Computed values

* L10 NiPd: PET-OMat-S (machine-learned potential) volume per atom 13.2 Å³/atom
* L12 La3In (No. 221): r²SCAN volume per atom 32.7 Å³/atom [experimental value: volume 32.88 Å³/atom (diffraction)]
* YInGa4Al2N8 (No. 6): GGA-PBEsol volume per atom 12.4 Å³/atom
* MgMn6Ge6 (No. 191): PET-OMat-S (machine-learned potential) volume per atom 14.3 Å³/atom
* ScNi2Si2 (No. 139): PET-OMat-S (machine-learned potential) volume per atom 13.9 Å³/atom
* TiSnSe4 (No. 11): PBE+D3(BJ) volume per atom 23.4 Å³/atom
* Pd2Zn (Pnma): PET-OMat-S (machine-learned potential) volume per atom 14.8 Å³/atom
* TeSe (No. 3): LDA volume per atom 27.3 Å³/atom
* scheelite calcium tungstate: GGA-PBE volume per atom 13.5 Å³/atom [experimental value: volume 13.04 Å³/atom (298 K, diffraction)]
* palladium diantimonide (No. 15): MACE-MPA-0 (machine-learned potential) volume per atom 26.0 Å³/atom [experimental value: PdSb2 (Pa-3): volume 22.51 Å³/atom (diffraction)]
* AuCu3-type lanthanum tristannide: PET-OMAD-S (machine-learned potential) volume per atom 26.6 Å³/atom [experimental value: volume 27.34 Å³/atom (diffraction)]
* molybdenum (No. 229): CHGNet 0.3.0 (machine-learned potential) volume per atom 15.9 Å³/atom [experimental value: volume 15.57 Å³/atom (diffraction)]
* Cd6Se5S (P31m): GGA-PBEsol volume per atom 27.5 Å³/atom
* TaWSi4 (No. 65): r²SCAN volume per atom 13.9 Å³/atom
* CsCl-type BeCo: MACE-MPA-0 (machine-learned potential) volume per atom 8.7 Å³/atom [experimental value: volume 8.85 Å³/atom (diffraction)]
* WMoIrCu5 (Amm2): PET-OMat-S (machine-learned potential) volume per atom 13.3 Å³/atom